K4Sr3Bi3Se10 (C2/m); r2SCAN+rVV10; theoretical density 5.02 g/cc; energy relative to the most stable decomposition products 64 meV/atom; cohesive energy (E_coh) 3.53 eV atom⁻¹; N(EF) 0.69 per eV per atom
DyPdPtIn (R-3m); PBE; formation energy -0.88 eV atom⁻¹
Sb3S4I (P21/m, no. 11), spin polarization neglected; r2SCAN+rVV10; formation energy -0.33 eV atom⁻¹
N2O4 (P-1, no. 2); r2SCAN+rVV10; bulk modulus B 12 GPa [lab value: N2O4 (ionic nitrosonium nitrate): bulk modulus = 45 GPa (zero-pressure value from equation of state)]
D1a WNi4; r2SCAN; cell volume per atom 11.4 Å³/atom [lab value: volume = 11.67 Å³/atom (diffraction)]
RaPdF4 (Cmc21); r2SCAN; theoretical density 6.67 g/cc; energy relative to the most stable decomposition products -11 meV/atom; cohesive energy (E_coh) 4.28 eV atom⁻¹
Ti5P3 (P63/mcm, no. 193); r2SCAN; theoretical density 4.77 g/cc; energy relative to the most stable decomposition products 33 meV/atom; cohesive energy (E_coh) 5.40 eV atom⁻¹; N(EF) 0.87 per eV per atom [lab value: density = 4.82 g/cm³ (X-ray)]
MgMnCu4H (F-43m, no. 216); r2SCAN; theoretical density 6.33 g/cc; energy relative to the most stable decomposition products 141 meV/atom; cohesive energy (E_coh) 3.24 eV atom⁻¹; N(EF) 0.27 per eV per atom